DFT results

C4H4I2ZnN2 (space group Imma) by rVV10 -> bulk modulus 18 GPa
TlLaIn2Cl6 (space group R3) by r2SCAN meta-GGA (remark: doubtful: it relaxed to a cell whose proportions differ from the given one's by over 8%) -> bulk modulus 9 GPa
Sr4Si3O10 (space group I4/mmm) by rigid-ion Morse (force field) -> bulk modulus 172 GPa
Ta3Fe2Cu (space group P4/mmm) by MACE-MPA-0 (machine-learned potential) -> bulk modulus 172 GPa
Mg2GdPd (space group I4/mmm) by HSE06 hybrid DFT -> bulk modulus 59 GPa
RuAl5 (space group P4/mmm) by GGA-PBEsol -> bulk modulus 101 GPa
AuScO2 (space group R-3m) by GGA-PBEsol -> bulk modulus 150 GPa
RuAl3 (space group P63/mmc) by r2SCAN meta-GGA -> bulk modulus 152 GPa
Rb2AgCuTe2 (space group P-6m2) by GGA-PBEsol -> bulk modulus 29 GPa
TaMo (space group C2/m) by r2SCAN meta-GGA -> bulk modulus 237 GPa
ScSe (space group P63/mmc), in the unit cell of ScTe by r²SCAN+rVV10 -> bulk modulus 29 GPa
1T-TiS2 by DFT-LDA -> bulk modulus 58 GPa [observed: bulk modulus 45.9 GPa (by x-ray diffraction under pressure)]